DFT results

compound	space group	system	theory	result	lab value
TaNiB	Cmcm	-	DFT (r2SCAN)	modulus of rigidity (G) 165 GPa; modulus of elasticity in tension 411 GPa	-
ordered Cs₀.₈Rb₀.₂Br	#166	-	HSEsol	calculated min. direct gap 5.55 eV; crystal density 4.50 g/cm^3; formation energy with respect to competing phases 15 meV atom⁻¹	-
Ba₂BC₂N₂(CN)	#160	-	DFT (r2SCAN)	crystal density 3.60 g/cm^3; formation energy with respect to competing phases 359 meV atom⁻¹; crystal binding energy relative to isolated atoms 5.74 eV atom⁻¹	-
MnO	P-6m2	start: HSE06	DFT (HSE06)	E_g (HSE06 starting point for G₀W₀) 2.93 eV	-
La3Sn2I	C2/m	-	DFT (PBE)	atomic volume 36 Å³ per atom	-
LiBaGaF₆	#216	-	DFT (PBE)	E_form -3.1 eV atom⁻¹	-
NaPb₃	#194	-	DFT (LDA)	crystal density 9.73 g/cm^3; DOS(E_F) 0.43 per eV per atom	-
Ba2BiNbO6	R-3	no spin	DFT (r2SCAN)	calculated bandgap 2.4 eV	Ba2BiNbO6 (double perovskite, R-3): band gap 2.8 eV (film, 300 K, UV-vis-NIR absorption)